DFT results

orthorhombic palladium disulfide (Pbca, orthorhombic)
functional: rev-vdW-DF2
remark: doubtful: it includes the strain energy of another functional's geometry
ΔE_f: -0.4 eV atom⁻¹
observed: formation enthalpy -81.2 kJ/mol, or -0.281 eV/atom (298 K)

Ir2NiSi6 (Immm)
functional: LDA
lattice constant a: 3.914 Å
unit cell dimension b: 5.587 Å
length of lattice vector c: 11.81 Å
density: 7.865 g/cm3
mean nearest-neighbour distance: 2.361 Å
separation of the closest pair of atoms: 2.332 Å

InAl2Ga3Sb6 (Cm, monoclinic)
functional: rev-vdW-DF2
remark: doubtful: it includes the strain energy of another functional's geometry
energy of mixing ΔE_mix (reference states: GaAlSb2 and GaInSb2, both in space group Cm): 3.345 meV/atom

SrZn2Sb2 (P-3m1), (10-11) surface, 6.9 Å film
functional: PBEsol
theoretical minimum direct band gap: 0.533 eV
observed: bulk SrZn2Sb2 (P-3m1): band gap 0.27 eV (polycrystal, thermal gap from the Seebeck maximum)

tantalum disilicide (TaSi2), (001)-oriented slab, thickness ~8 Å, Al replacing the outermost Si atoms
functional: PBEsol
mean nearest-neighbour distance: 2.670 Å
out-of-plane distance between the outermost atoms: 6.819 Å
d_NN between a substituted site and the rest of the film: 2.700 Å

Ga3Ge2 (R-3m, rhombohedral), neutral Ge_Ga defect (next to 9 Ga and 3 Ge), Ga-rich limit, 35-atom supercell
functional: PBEsol
remark: doubtful: it includes the strain energy of another functional's geometry
defect formation enthalpy ΔH_f: -0.1 eV

silicon dioxide (SiO2) (C2, monoclinic), H_O defect (site 4 of 5), 1/16 substitution
functional: PBE
lattice constant a: 7.867 Å
unit cell dimension b: 12.12 Å
length of lattice vector c: 5.022 Å
⟨d⟩ from the doped site to its 2 NNs: 1.724 Å
change in average atomic volume: 2.564 %

PtPd2MgN3F3 (Pm, monoclinic)
functional: PBE
density: 6.482 g/cm3
mean nearest-neighbour distance: 1.931 Å
lattice constant a: 6.242 Å
unit cell dimension b: 3.082 Å
length of lattice vector c: 7.627 Å
β (conventional cell): 112.0 deg

Al5Cu, (001)-oriented slab, thickness ≈ 13 Å, indexed as {111} in the underlying cubic cell, Ga substituted for the outermost Al
functional: LDA
mean nearest-neighbour distance: 2.634 Å
out-of-plane distance between the outermost atoms: 11.79 Å
d_NN between a substituted site and the rest of the film: 2.802 Å

Ac (Fm-3m), (110) surface, 9.8 Å film
functional: PBEsol
theoretical energy band gap: 0.0 eV

(110) zinc-blende gallium(III) phosphide surface (F-43m, cubic), 9.7 Å thin film
functional: r2SCAN
IP: 5.6 eV
observed: ionisation energy 6.01 eV ((110) face)

(11-20) SnPb4Se5 surface (R-3m, rhombohedral), 6.4 Å thin film
functional: PBEsol
work function Φ: 4.1 eV

FeLi2P2S6 (P312, trigonal)
functional: PBE
maximum spin magnetic moment on a single atom: 3.237 μB

(11-20) Ga4InP3As2 surface (R3m, rhombohedral), 6.0 Å thin film
functional: PBE
IP: 5.1 eV

monoclinic calcium acetylide-II
functional: PBEsol
average volume per atom: 16 Å^3/atom
observed: CaC2 (P-1): volume 16.32 Å³/atom (diffraction)

(010) AlGa3N2P2 surface (Cm, monoclinic), 7.0 Å thin film
functional: PBEsol
surface energy γ: 0.9 J/m2

(101) PtCoSi4 surface (P4/mmm, tetragonal), 9.6 Å thin film
functional: MACE-MPA-0 (machine-learned potential)
surface energy γ: 1.2 J/m2

PtZrS2Te2 (Pm, monoclinic), freestanding sheet, 1-layer
functional: rev-vdW-DF2
mean nearest-neighbour distance: 2.548 Å
out-of-plane distance between the outermost atoms: 3.538 Å
lattice constant a: 3.736 Å
unit cell dimension b: 6.193 Å

TiSiC2 (P-4m2)
functional: PBEsol
average volume per atom: 12 Å^3/atom

TaScCO (P-6m2, hexagonal)
functional: PBEsol
electronic DOS in a window of about ±0.4 eV centered on the Fermi energy: 0.201 states/eV per atom

(110) rock-salt barium telluride surface (Fm-3m, cubic), 7.5 Å thin film
functional: PBEsol
remark: doubtful: it includes the strain energy of another functional's geometry
surface energy γ: 0.6 J/m2

anatase-type SnO2 (I41/amd)
functional: PBEsol
mean electronic dielectric constant ε_∞: 4.190
orientationally averaged refractive index in the long-wavelength limit: 2.047
observed: SnO2 (cassiterite, P42/mnm): refractive index 2.029 (single crystal, at 589 nm, mean of the principal indices); SnO2 (rutile, P42/mnm): electronic permittivity 4 (directional average)

ordered Cd0.5Hg0.5S (Pca21, orthorhombic)
functional: PET-OMat-S+D3(BJ) (machine-learned potential)
average volume per atom: 26 Å^3/atom

Al10MoNb (R-3, rhombohedral), Ga_Al defect (next to 9 Al and 3 Mo), 1/40 substitution
functional: r2SCAN
substitutional energy: 0.3 eV

titanium orthosilicate (TiSiO4) (Cmmm, orthorhombic), (100)-oriented surface, 6.3 Å thin film
functional: PBEsol
IP: 7.9 eV

CuAl2 (P-3m1, trigonal), neutral Cu_Al defect, Al-rich limit, 27-atom supercell
functional: PET-OMat-S (machine-learned potential)
defect formation enthalpy ΔH_f: 0.3 eV

(001) B20 manganese monosilicide surface, 6.7 Å thin film
functional: WC
work function Φ: 4.2 eV

GeCrTe3 (R-3, rhombohedral), freestanding sheet, 2-layer
functional: r2SCAN+rVV10
IP: 5.1 eV

Ru4HfSrSi4 (C2/m, monoclinic)
functional: PBEsol
theoretical energy band gap: 0.0 eV

D022 NbPd3 (I4/mmm), (100) surface, 7.9 Å film
functional: PBE
work function Φ: 4.7 eV

(100) Pd2CaSi2 surface (I4/mmm, tetragonal), 8.3 Å thin film
functional: PET-OMAD-S (machine-learned potential)
surface energy γ: 1.2 J/m2

Ni2PdCo (C2/m, monoclinic)
functional: PBE
average volume per atom: 12 Å^3/atom